Calculated properties

formula  symmetry  system  measured  functional  remark  result
NbInO$_{3}$  -  $\mathrm{V_{In}}^{0}$ defect in a sheet, supercell size: 30 atoms  -  r²SCAN+rVV10  doubtful: differences from other cells or methods may come from unequal k-meshes, smearings or other settings  highest spin moment of any atom 0.163 Bohr magnetons
VRb$_{2}$Cl$_{3}$F  Immm  (100) surface plane, slab thickness = 4.2 Å  -  r2SCAN  not the ground state  highest spin moment of any atom 2.280 Bohr magnetons
Cu$_{8}$Cr  I4/mmm  (110) surface plane, slab thickness = 10.8 Å  -  HISS  doubtful: the result may have an error that comes from the set-up or the analysis  highest spin moment of any atom 3.891 Bohr magnetons
caesium hexafluoroosmate(V)  R$\bar{3}$m  -  -  r²SCANh  -  highest spin moment of any atom 2.338 Bohr magnetons; median energy of optical transitions 11.02 eV
Mn$_{2}$Mg$_{2}$TeSe$_{3}$  Fmm2  -  -  WC  not the ground state  highest spin moment of any atom 4.219 Bohr magnetons
plutonium(III) oxide  P$\bar{3}$m1  -  ordered moment 0.6 μB (powder, for Pu, neutron diffraction below the Neel temperature of 19 K)  HSE06  -  highest spin moment of any atom 4.242 Bohr magnetons
NiBa$_{2}$F$_{6}$  P$\bar{3}$m1  (10$\bar{1}$0) surface plane, slab thickness = 9.9 Å  -  SOGGA  -  highest spin moment of any atom 1.658 Bohr magnetons
ordered Ba$_{0.25}$Sr$_{0.75}$S  Cmmm  $\mathrm{P_{S}}$ defect (next to 1 Ba and 5 Sr), 1 out of 16  -  HSE06  doubtful: two programs disagree under PBEsol  highest spin moment of any atom 0.672 Bohr magnetons